Computed values

According to PBEsol, Ru4Ge3Si (R3, No. 146) (-2.25% equibiaxial strain in (0001), other strain components zero) has a strain energy of 24.05 meV atom⁻¹ and an average in-plane stress (tensile positive) of -12.60 GPa.
At the PET-OMat-S (machine-learned potential) level, AlGaInN3 (P3m1, No. 156) shows an E_form of -0.6 eV per atom.
At the LDA level, Ni2LaGe2 (I4/mmm, No. 139) shows an E_form of -0.7 eV per atom.
At the PBEsol level, B2 PtZr shows a cell volume per atom of 18 Å³ per atom. Measurements on PtZr (Pm-3m) find a volume of 18.13 Å³/atom (diffraction).
At the PBE+D3(BJ) level, As (Pm-3m, No. 221) shows a density of states within about 0.2 eV of the Fermi energy of 0.421 states/eV per atom, a mean magnitude of the group velocity on the Fermi surface of 15.97 10⁵ m/s, a G_Hill of 42.95 GPa, a Hill-averaged Young's modulus of 111.2 GPa, an energy per atom referenced to the Cmce structure of 39.40 meV atom⁻¹ and a ν_VRH of 0.294. Measurements on As (R-3m) find a Young's modulus of 39.8 GPa.
At the rev-vdW-DF2 level, GaInO2 (P4mm, No. 99) shows a cell volume per atom of 16 Å³ per atom.
At the EAM (force field) level, Co3Fe (P4/mmm, No. 123) shows an energy per atom referenced to the Cmmm structure of 5.00 meV atom⁻¹.
According to rigid-ion Morse (force field), TiZr6GeO16 (C2, No. 5) (-2.4% biaxial strain parallel to (001)) has a cell volume per atom of 11 Å³ per atom.
According to PET-OMat-S (machine-learned potential), Na2CoRuO4 (C2/m) (+2.4% biaxial strain in the (100) plane, other dimensions held) has a strain energy of 9.140 meV atom⁻¹ and an average in-plane stress (tensile positive) of 5.263 GPa.
According to PBE, GaInN2 (P3m1, No. 156) (+3% [11-20]/[1-100] shear strain) has a strain energy of 2.707 meV atom⁻¹ and a τ of 2.079 GPa.
At the r2SCAN level, rock-salt BiSc (Fm-3m, No. 225) (uniaxial strain ε = -0.5% along [111]) shows a cell volume per atom of 27 Å³ per atom.
According to GFN1-xTB (tight binding), SnSi7 (P3m1, No. 156) (+1% biaxial strain parallel to (0001)) has a cell volume per atom of 23 Å³ per atom.
At the PET-OMat-S (machine-learned potential) level, SnInNi2 (Fm-3m, No. 225) (+2% equibiaxial strain in (001), other strain components zero) shows a strain energy of 8.833 meV atom⁻¹ and an average in-plane stress (tensile positive) of 4.229 GPa.
At the PBE level, MnBaGe2 (I4/mmm, No. 139) shows a magnetization M of 0.0 μ_B/atom.
At the SevenNet-l3i5 (machine-learned potential) level, IrLaKO4 (I4mm, No. 107) (+0.75% biaxial strain parallel to (110)) shows a strain energy of 0.926 meV atom⁻¹ and an average in-plane stress (tensile positive) of 1.367 GPa.
At the HSE06@PBE level, a sheet of SnSiS2Se2 (biaxial in-plane strain ε = -1.2%) (remark: doubtful) shows an ionisation energy of 6.0 eV.